DFT results

Formula, Symmetry, Case, Method, Calculated band gap [eV], observed
InAl5N6, P31m, -, DD-RSH-CAM, 5.01, -
GaIn3As3Sb, P3m1, -, hybrid DFT (HSE06), 0.00, -
CsRbAuF6, Cm, "+3% biaxial strain in the (010) plane, other dimensions held", hybrid DFT (HSE06), 0.00, -
rhombohedral Al₂Se₃ (aluminum selenide), R3̄m, -, TPSSh, 1.16, "Al2Se3 (wurtzite, P63mc): band gap = 3.1 eV (298 K)"
rhombohedral LiInO₂ (lithium indium oxide), R3m, -, r²SCAN0, 4.82, "LiInO2 (I41/amd): optical gap = 4.0 eV (from a Tauc plot, at an unstated temperature, by diffuse reflectance, on a powder)"
tetragonal Ge₂LaPdSi, I4mm, under biaxial strain of -1% in the (100) plane, DFT-PBEsol, 0.00, -
hexagonal AlC₂Nb₄P, P6̄m2, -, DFT (r2SCAN), 0.00, -
Ir2Si3, P-3m1, -, HSEsol, 0.00, -